compound	space group	case	functional	remark	work function [eV]	lab value
nickel monoaluminide	P3m1	(11$\bar{2}$0)-oriented surface, slab thickness = 4.1 Å	DFT-LDA	-	4.4	NiAl (Pm-3m): work function 4.8 eV (single crystal, (110) face)
Ti5ZnSb2	I4/mcm	(100) surface, 10.4 Å film	DFT (PBEsol)	-	4.2	-
Cu$_{3}$Sn	I4/mmm	(100)-oriented surface, slab thickness = 9.6 Å	DFT (PBEsol)	-	4.6	-
FePt$_{2}$	I4/mmm	(110)-oriented surface, slab thickness = 9.6 Å	HSEsol	-	5.0	-
Zr$_{8}$Au	I4/mmm	(100)-oriented surface, slab thickness = 19.1 Å	DFT-LDA	-	2.9	-
GaAlSe2	-	Bi substituting for Se (next to 3 Ga) in a sheet, 12.5% Bi	HSE06 hybrid DFT	doubtful	5.0	-
BaAgF$_{6}$	C2/m	(010)-oriented surface, slab thickness = 11.5 Å	HSE06 hybrid DFT	doubtful	8.3	-
Hf2Ta2S3Se5	Pm	sheet, 1 layer	r2SCAN+D3(BJ)	doubtful	5.3	-
Ag$_{2}$Cu$_{7}$Al$_{3}$	Imm2	(010)-oriented surface, slab thickness = 16.6 Å	r2SCAN+D3(BJ)-ATM	-	4.5	-
AgCu$_{4}$Zn$_{5}$	P4/mmm	(110)-oriented surface, slab thickness = 8.1 Å	DFT-LDA	-	4.8	-
RuCuAl$_{3}$	I4mm	(110)-oriented surface, slab thickness = 6.6 Å	r2SCAN meta-GGA	-	4.6	-
CaMnRuGe$_{2}$	I$\bar{4}$m2	(100)-oriented surface, slab thickness = 8.0 Å	r2SCAN meta-GGA	-	4.0	-
CeOs$_{2}$Si$_{2}$	I4/mmm	(100)-oriented surface, slab thickness = 6.2 Å	r2SCAN meta-GGA	-	4.2	-
Ti2ZrMoSe8	-	sheet	r2SCAN+D3(BJ)-ATM	-	5.6	-
W$_{2}$B$_{3}$	Imm2	(100)-oriented surface, slab thickness = 12.1 Å	DFT (PBEsol)	-	5.1	-
Y2ScCu3	P4/mmm	(101) surface, 12.7 Å film	SG4	-	3.3	-